First-principles data

Q: What does r2SCAN+rVV10 give for HgNb₂S₄ (space group R3̄m, No. 166)?
A: The volume is 20.7 Å³ per atom.

Q: What does r²SCAN give for VNi₂Be (space group P4/mmm, No. 123)?
A: The volume is 10.1 Å³ per atom.

Q: What does r²SCAN give for Pt3GaSi5 (space group Imm2)?
A: The volume is 16.1 Å³ per atom.

Task: estimate the r²SCAN result for BiCu3S3 (space group P212121).
Answer: volume 19.2 Å³ per atom
Experiment gives it a volume of 19.26 Å³/atom (diffraction).

Task: estimate the r2SCANh result for Ag₁₂Hg₆PdGe₅S₂₄ (space group P1, No. 1).
Answer: volume 22.9 Å³ per atom

Task: estimate the r²SCAN result for PdSn₂ (space group Fm3̄m, No. 225).
Answer: volume 22.7 Å³ per atom
In experiments on PdSn2 (I41/acd), the volume is 21.37 Å³/atom (diffraction).

Q: What does r2SCANh give for PbLa₇GaAl₇O₂₄ (space group P1, No. 1)?
A: The volume is 11.0 Å³ per atom.

Q: What does r2SCAN+rVV10 give for Se₁₀O₁₉ (space group Pmc2₁, No. 26)?
A: The volume is 14.9 Å³ per atom.

Task: estimate the HSE result for Ga₂₄NbB₇N₃₂ (space group P1, No. 1).
Answer: volume 10.5 Å³ per atom

Q: What does r²SCAN give for RbIrO₃ (space group P6₃/mmc, No. 194)?
A: The volume is 16.5 Å³ per atom.

Q: What does r²SCAN give for Li2Ga2TiGeO8 (space group P2221)?
A: The volume is 10.1 Å³ per atom.

Task: estimate the r2SCAN+rVV10 result for Al₄B₆O₁₅ (space group P2₁, No. 4).
Answer: volume 9.0 Å³ per atom

Task: estimate the HSE result for NaPd₂GaSe₄ (space group Pmmn, No. 59).
Answer: volume 22.3 Å³ per atom

Task: estimate the r²SCAN result for CdIn2S4 (space group Imma).
Answer: volume 23.2 Å³ per atom
Measurements on CdIn2S4 (Fd-3m) find a volume of 22.48 Å³/atom (diffraction).

Q: What does r²SCAN give for Ruddlesden-Popper Sr2SnO4 (space group I4/mmm)?
A: The volume is 14.8 Å³ per atom.

Q: What does r²SCAN give for ScFeGe (space group Pnma, No. 62)?
A: The volume is 16.3 Å³ per atom.

Task: estimate the r²SCAN result for Cs₂Nb₇O₁₈ (space group P3̄m1, No. 164).
Answer: volume 15.4 Å³ per atom

Task: estimate the r²SCAN result for Ac2NiN (space group Cmcm).
Answer: volume 23.0 Å³ per atom

Task: estimate the GGA-PBEsol result for Rh₄Ga₃Sn (space group P4/mmm, No. 123).
Answer: volume 14.3 Å³ per atom

Task: estimate the r²SCAN result for Pd₄Sn (space group R3̄m, No. 166).
Answer: volume 15.8 Å³ per atom

Q: What does r²SCAN give for LiMgRuIrSi₂ (space group P222₁, No. 17)?
A: The volume is 16.5 Å³ per atom.

Task: estimate the r2SCAN+rVV10 result for Yb2GeS4 (space group Pnma).
Answer: volume 24.1 Å³ per atom

Task: estimate the r2SCAN+rVV10 result for In₂Al₄As₆H (space group C2, No. 5).
Answer: volume 22.5 Å³ per atom

Task: estimate the GGA-PBEsol result for TlNbO3 (space group Fd-3m).
Answer: volume 15.0 Å³ per atom

Task: estimate the r2SCAN+rVV10 result for Bi₂CrO₄(SeO₄)₂ (space group C2/c, No. 15).
Answer: volume 14.8 Å³ per atom

Q: What does r2SCAN+rVV10 give for MgCdBe₂Te₄ (space group I4̄, No. 82)?
A: The volume is 27.6 Å³ per atom.

Q: What does r²SCAN give for Na2Mo3O10 (space group C2/c)?
A: The volume is 14.3 Å³ per atom.

Task: estimate the r²SCAN result for HgB₄Se₄ (space group P3̄m1, No. 164).
Answer: volume 18.3 Å³ per atom

Q: What does r²SCAN give for YCo₂B₂ (space group I4/mmm, No. 139)?
A: The volume is 11.8 Å³ per atom.
In experiments on it, the volume is 11.84 Å³/atom (diffraction).

Q: What does r²SCAN give for Sc₇O₆N₂ (space group P1̄, No. 2)?
A: The volume is 11.6 Å³ per atom.

Task: estimate the r2SCAN+rVV10 result for RaBaCuScO₃Te (space group P4mm, No. 99).
Answer: volume 22.6 Å³ per atom

Q: What does GGA-PBEsol give for Ti9O2N8 (space group R-3m)?
A: The volume is 9.9 Å³ per atom.